## MnIr2Al3 (#123), -1.2% equibiaxial strain in (110)
GGA-PBEsol results
average volume per atom: 12.8 Å3/atom

## C7H16F3NO3S (#2), under 1 GPa
r²SCAN+rVV10 results
remark: doubtful: the cell isn't fully relaxed
average volume per atom: 8.6 Å3/atom
experiment: C7H16F3NO3S (P-1) at ambient pressure: volume 10.01 Å³/atom (173 K, diffraction)

## AuAlO2 (#33)
GGA-PBEsol results
average volume per atom: 13.7 Å3/atom

## ZnSiP2 (#33), uniaxial [100] strain of +0.75%
MACE-MPA-0 (machine-learned potential) results
average volume per atom: 19.7 Å3/atom